compound  symmetry  functional  volume [Å³ per atom]  lab value
thorium oxide ThO  Fm-3m  r2SCAN  16.4  -
vanadium oxide V3O7  P1  r2SCAN  12.6  -
rubidium manganese chloride RbMnCl4  P21/c  r2SCAN+U+rVV10  26.6  -
BiSF  P213  PBE  21.6  -
UPdSb  P63/mmc  r2SCAN+rVV10  23.3  -
lithium aluminum carbide LiAlC  Pnma  r2SCAN  10.0  -
PtCs2BrCl3  Amm2  r2SCAN  38.5  -
rubidium lutetium tungsten oxide RbLuW2O8  Pccm  r2SCANh  15.0  -
rubidium iron oxide RbFeO2  Ama2  r2SCAN  19.0  RbFeO2 (Pbca): volume = 16.86 Å³/atom (298 K, diffraction)
CaB2C6  F222  r2SCAN  11.5  -
potassium mercury fluoride KHgF3  Pm-3m  r2SCAN  18.4  KHgF3 (Cmmm): volume = 17.15 Å³/atom (diffraction)
thallium antimonide TlSb  Pm-3m  LDA  26.7  volume = 28.76 Å³/atom (diffraction)
copper nickel oxide CuNi2O3  C2/m  r2SCAN  9.2  -
nickel manganese fluoride NiMnF4  Cmmm  PBE  12.4  -
actinium aluminum chloride AcAlCl6  P-4  r2SCAN+rVV10  33.6  -
La2AsTe  R-3m  PBE  31.8  -
cesium copper antimonide Cs2CuSb  P42/m  r2SCAN  41.3  -
Ca3SbBO3  P63/mmc  r2SCAN  18.2  -
sodium barium oxide Na9Ba4O  R3  r2SCAN  44.2  -
cesium silver tantalum sulfide Cs2AgTaS4  C2  r2SCAN+rVV10  31.5  Cs2AgTaS4 (Fddd): volume = 32.40 Å³/atom (diffraction)
barium bismuth chloride Ba3BiCl3  Pm-3m  r2SCAN+rVV10  42.1  -
Li4Sn5Bi3 intermetallic  R3m  r2SCAN  27.4  -
o-SiP2  Pnma  r2SCAN+rVV10  20.6  SiP2 (Pa-3): volume = 15.36 Å³/atom (diffraction)
Ag2Li2SiSe4  Pban  r2SCAN  26.4  -